Calculated properties

GAM run on LaAt3 (Cmcm, #63), freestanding sheet, 1L finished: computed min. direct gap = 0.927 eV
HSEsol run on calcium magnesium oxide (Ca2MgO3) (Immm, #71), (001)-oriented surface, film thickness 4.9 Å finished: computed min. direct gap = 2.633 eV
HISS run on AlBAs2(11-20) surface (R3m, #160), film thickness 7.3 Å finished: computed min. direct gap = 2.019 eV
DFT (PBEsol) run on Ba5Se4Te (Immm) finished: computed min. direct gap = 1.722 eV
DFT-LDA run on ordered Mg0.4Cd0.6Se0.6Te0.4(11-20) surface (R3m, #160), film thickness 8.8 Å finished: computed min. direct gap = 1.489 eV
HISS run on barium aluminum tin hydride (BaAlSnH) (P3m1, #156), (11-20)-oriented surface, film thickness 11.4 Å finished: computed min. direct gap = 1.089 eV
HSE06 hybrid DFT run on AgAsO3 (C2/m) finished: computed min. direct gap = 1.857 eV
r2SCAN+D3(BJ) run on VOF3 (P2_1/c, #14) finished: computed min. direct gap = 3.846 eV
HISS run on MgSnGe2O6 (R3, #146), freestanding sheet, 2 ML finished: computed min. direct gap = 4.860 eV
DFT (PBEsol) run on KLi2AcBi2 (P-3m1), (11-20) surface, 4.9 Å film finished: computed min. direct gap = 0.781 eV
HSE06 hybrid DFT run on ordered Sn0.2Ge0.8S0.6Te0.4(11-20) surface (R3m, #160), film thickness 6.0 Å finished: computed min. direct gap = 0.945 eV
HSE06 hybrid DFT run on titanium aluminum oxide (Ti2AlO5) (Cmcm, #63), (001)-oriented surface, film thickness 9.7 Å (remark: doubtful) finished: computed min. direct gap = 0.406 eV
PBEsol+D3 run on InSbSe (Pm, #6), freestanding sheet, 4 ML finished: computed min. direct gap = 0.534 eV
HSE06+D3 run on titanium platinum selenide (TiPtSe4) (C2/m, #12), freestanding sheet, 2 ML finished: computed min. direct gap = 1.511 eV
r2SCAN meta-GGA run on Sr4Sb2O (I4mm), (100) surface, 9.9 Å film finished: computed min. direct gap = 0.587 eV
HISS run on uranium bismuth oxide (UBi2O6) (P-3m1, #164), (11-20)-oriented surface, film thickness 5.8 Å finished: computed min. direct gap = 3.982 eV
HSE06 hybrid DFT run on AgBSe2, (110) film, about 8 Å thick (on the ordered crystal's own axes) finished: computed min. direct gap = 2.495 eV
r2SCAN meta-GGA run on ordered Sn0.2Ge0.8Se0.4Te0.6(11-20) surface (R3m, #160), film thickness 6.2 Å (remark: doubtful: the cell's symmetry or starting geometry may have kept it from a lower structure) finished: computed min. direct gap = 0.993 eV
HISS+SOC run on cesium sodium mercury telluride (CsNaHgTe2) (I-4m2, #119), (100)-oriented surface, film thickness 7.1 Å finished: computed min. direct gap = 1.256 eV
HSE06 hybrid DFT run on GaAl2BN4 (I-4, #82) finished: computed min. direct gap = 4.333 eV, hole conductivity effective mass (directional harmonic mean) = 0.619 mₑ
HSE06 hybrid DFT run on rubidium tin zinc telluride (Rb2SnZn2Te4) (C2/m, #12), (010)-oriented surface, film thickness 6.7 Å finished: computed min. direct gap = 1.767 eV
HSE06 hybrid DFT run on magnesium boride (MgB4) (Pnma, #62), (001)-oriented surface, film thickness 7.4 Å finished: computed min. direct gap = 1.106 eV
DFT (PBEsol) run on Zn2SiF8(100) surface (C2/m, #12), film thickness 8.7 Å finished: computed min. direct gap = 4.128 eV
r2SCAN meta-GGA run on Ga3Al3Sb2PAs3(010) surface (Cm, #8), film thickness 12.3 Å finished: computed min. direct gap = 1.412 eV
HISS run on Cs2CaClI3(100) surface (Immm, #71), film thickness 10.7 Å finished: computed min. direct gap = 5.220 eV
HSE06 hybrid DFT run on Sc2S2Se(100) surface (Immm, #71), film thickness 7.4 Å finished: computed min. direct gap = 2.265 eV
DFT-LDA run on BaGeP2 (I-42d, #122) finished: computed min. direct gap = 0.776 eV
HSE06 hybrid DFT run on Cd5S2SeTe2 (Cm) finished: computed min. direct gap = 1.305 eV
HSEsol run on ordered Cs0.8K0.2H, slab cut parallel to the (11-20) plane, about 9 Å thick, orientation given in the ordered crystal's axes, with rubidium in place of the outermost cesium finished: computed min. direct gap = 3.158 eV
DFT (PBEsol) run on yttrium niobium oxide (YNbO4) (P2/c, #13), (010)-oriented surface, film thickness 16.2 Å finished: computed min. direct gap = 3.201 eV [measured: bulk YNbO4 (C2/c): band gap = 4.1 eV (powder, absorption edge and luminescence excitation)]
DFT (PBEsol) run on Sr2Sb2Te(101) surface (I4/mmm, #139), film thickness 8.3 Å finished: computed min. direct gap = 0.217 eV
r2SCAN+rVV10 run on HfSnGe2O8 (Cmmm) finished: computed min. direct gap = 2.607 eV